## delafossite CuInO2, (0001) biaxial strain, ε = -3%
DFT-PBEsol results
cell volume per atom: 13.1 Å3/atom
measured: unstrained CuInO2 (R-3m): volume 13.60 Å³/atom (diffraction)

## Tm2Ni6In3 [R-3c, #167]
DFT-PBE results
cell volume per atom: 16.5 Å3/atom

## Ba2ZrSnO6 [P4/mmm, #123], -2% strain applied along the [110] axis
MACE-MPA-0 (machine-learned potential) results
cell volume per atom: 14.9 Å3/atom

## Au2Se3 [Fdd2, #43]
DFT-PBE results
remark: doubtful
Voigt–Reuss–Hill shear modulus: 12.54 GPa
Young's modulus E in the Hill approximation: 33.56 GPa
polycrystalline Poisson's ratio ν (Hill average): 0.338
longitudinal acoustic velocity (polycrystalline average): 2.446 km/s
transverse elastic wave velocity in the polycrystal: 1.210 km/s
Debye temperature from elastic constants: 139.3 K

## HfZrVN3 [Imm2, #44], (001) biaxial strain, ε = +1%
DFT-PBE results
net magnetic moment μ: 0.26 μ_B/atom

## YSc4N5 [I4/m]
PET-MAD-S 1.6 (machine-learned potential) results
remark: without LO-TO splitting
highest phonon wavenumber at q = 0 (without LO–TO splitting): 567 1/cm

## ordered CdSe0.5Te0.5 [P3m1, #156]
DFT (LDA) results
stiffness matrix element C44: 12.79 GPa
polycrystalline Poisson's ratio ν (Hill average): 0.364
longitudinal acoustic velocity (polycrystalline average): 3.460 km/s
transverse elastic wave velocity in the polycrystal: 1.599 km/s
Debye temperature from elastic constants: 173.2 K

## GeSiO4 [C2], +1.5% uniaxial strain along [001]
DFT-PBEsol results
strain energy per atom: 0.121 meV atom⁻¹
applied uniaxial stress (σ > 0 for tension): 0.169 GPa

## beta′-MoO3
r²SCANh results
theoretical E_g (direct): 2.700 eV
measured: MoO3 (orthorhombic alpha-MoO3, Pnma): smallest direct gap 3.2 eV (nanostructure, diffuse reflectance spectroscopy)

## In3GaAl2N6 [P3m1, #156]
DFT-PBEsol results
stiffness matrix element C33: 306.7 GPa
stiffness matrix element C44: 58.56 GPa
polycrystalline Poisson's ratio ν (Hill average): 0.305
theoretical Vickers hardness (H_v, empirical model): 10.76 GPa
longitudinal acoustic velocity (polycrystalline average): 6.598 km/s
transverse elastic wave velocity in the polycrystal: 3.492 km/s

## RbI [Pm-3m, #221], in the unit cell of CsI
HSE06@PBE results
theoretical E_g (direct): 4.238 eV
measured: unstrained RbI (rocksalt, Fm-3m): band gap 6.1 eV

## HfTa [Cmmm, #65], in the unit cell of HfZr
MS2 results
electronic DOS in a window of about ±0.2 eV centered on the Fermi energy: 1.725 states/eV per atom

## Mn2Sb3V3O14 [R-3m, #166]
PBE+U results
cell volume per atom: 11.6 Å3/atom

## CdBrI, sheet
DFT-PBE results
remark: doubtful
VBM depth below vacuum: 6.62 eV

## CePd2Ga2 [P4/nmm, #129], +1.5% (110) biaxial strain, out-of-plane dimension fixed
DFT-PBEsol results
remark: doubtful: the average over energy may be far from the value at the Fermi level itself, and can even change the other way
electronic DOS in a window of about ±0.2 eV centered on the Fermi energy: 1.739 states/eV per atom

## LiInO2 [I41/amd], +3.6% biaxial strain in the (001) plane
DFT-PBEsol results
length of lattice vector a: 4.495 Å
lattice parameter c: 8.846 Å
ρ: 5.713 g/cm^3
average nearest-neighbor distance ⟨d_NN⟩: 2.161 Å
d_min(Li–first shell): 2.249 Å
distance from Li to its farthest first-shell neighbor: 2.292 Å
measured: unstrained LiInO2 (tetragonal, α-LiFeO2 type, I41/amd): a = 4.316, c = 9.347 Å (X-ray diffraction)

## CdSb2 [P2_1/m, #11]
DFT-PBE results
remark: doubtful
electronic DOS in a window of about ±0.2 eV centered on the Fermi energy: 0.386 states/eV per atom

## ordered W0.5Mo0.5B2 [P6_3mc, #186]
DFT-PBE results
electronic DOS in a window of about ±0.4 eV centered on the Fermi energy: 0.289 states/eV per atom

## Y2In3Al2N7 [R3m]
PET-OMAD-S+D3(BJ) (machine-learned potential) results
remark: without LO-TO splitting
highest phonon wavenumber at q = 0 (without LO–TO splitting): 652 1/cm

## CdTiO2Se [P4/mmm, #123]
RPBE results
stiffness matrix element C33: 102.5 GPa
stiffness matrix element C44: 25.45 GPa
polycrystalline Poisson's ratio ν (Hill average): 0.268
longitudinal acoustic velocity (polycrystalline average): 5.583 km/s
transverse elastic wave velocity in the polycrystal: 3.142 km/s
Debye temperature from elastic constants: 408.2 K

## YTaP2Cl2 [R-3m, #166]
PET-OMat-S (machine-learned potential) results
cell volume per atom: 21.9 Å3/atom

## PrB6 [Pm-3m, #221]
DFT-PBEsol results
remark: not the ground state
formation energy from the elements: -0.51 eV/atom

## Li5NiOF5 [P4/mmm, #123]
PBE+U results
cell volume per atom: 8.6 Å3/atom

## ThAu [Cmcm, #63]
DFT-r2SCAN results
bulk modulus B: 97 GPa

## CuBiBr2I2 [P2/m], at 1.5 GPa
LDA+U results
orientationally averaged effective hole mass (harmonic average): 0.689 m_e

## B2 RuAl
DFT-PBEsol results
electronic DOS in a window of about ±0.2 eV centered on the Fermi energy: 0.778 states/eV per atom
average electron speed at the Fermi level: 5.660 10⁵ m/s
Voigt–Reuss–Hill shear modulus: 116.0 GPa
Young's modulus E in the Hill approximation: 296.3 GPa
stiffness matrix element C11: 340.9 GPa
stiffness matrix element C12: 162.3 GPa
measured: shear modulus 106 GPa (polycrystal, experimental column of Table 8), Young's modulus 267 GPa

## CrVO3 [R3c, #161]
DFT-PBEsol results
net magnetic moment μ: 0.20 μ_B/atom

## ZrSnS4 [P2/m, #10]
PBE+D3(BJ) results
formation energy from the elements: -1.03 eV/atom

## CdZnW2O8 [P2], -3% uniaxial strain along [010]
DFT (LDA) results
distance from Zn to its farthest first-shell neighbor: 2.174 Å
mean ε_trans: 1.010 %

## MoP [P-6m2, #187], -2% strain applied along the [11-20] axis
DFT-PBE results
minimum optical phonon frequency ω_min at the Γ point (imaginary modes negative): 393.7 1/cm

## Al2NP [P3m1, #156], +2% (0001) biaxial strain, out-of-plane dimension fixed
AM05 results
strain energy per atom: 9.330 meV atom⁻¹
mean in-plane stress σ_∥ (positive = tensile): 4.874 GPa

## MnFePd6 [Fm-3m, #225]
DFT-PBE results
electronic DOS in a window of about ±0.2 eV centered on the Fermi energy: 0.794 states/eV per atom
spin polarisation in the vicinity of the Fermi level: -19.71 %
largest atomic spin magnetic moment: 3.765 μ_B